According to HSE06, beta-bismuth tetratitanate (-0.5% uniaxial deformation along [010]) has a calculated minimum vertical band gap of 4.046 eV, an E_strained − E_unstrained of 0.234 meV/atom and a uniaxial stress (tension positive) of -1.245 GPa. According to mBJ, Mg3BaO4 (space group Cmmm, orthorhombic) has a calculated minimum vertical band gap of 4.291 eV. According to HSE06, Ga3InSbAs3 (space group Amm2, orthorhombic) has a calculated minimum vertical band gap of 0.667 eV. According to HSE06, SnCs2Cl2Br2 (space group I4/mmm, tetragonal) has a calculated minimum vertical band gap of 2.094 eV. According to HSEsol+SOC, InAl4BSb6 (space group P3m1) (remark: doubtful: the k-points may have missed a band edge, or a crossing of bands) has a calculated minimum vertical band gap of 0.490 eV. At the vdW-DF3-opt2 level, Al3InP2Sb2 (space group Cm, monoclinic) (under biaxial strain of +2% in the (001) plane) shows a calculated minimum vertical band gap of 0.973 eV. According to GFN1-xTB (tight binding), WSSe (space group P-6m2, hexagonal) (remark: doubtful: it relaxed to a cell whose proportions differ from the given one's by over 8%) has a calculated minimum vertical band gap of 1.256 eV. When WSSe (alloy, P63/mmc) is measured, the optical gap is 1.77 eV (1 layer, micro-photoluminescence peak). At the HISS level, YFClI (space group R3m, rhombohedral) shows a calculated minimum vertical band gap of 4.187 eV.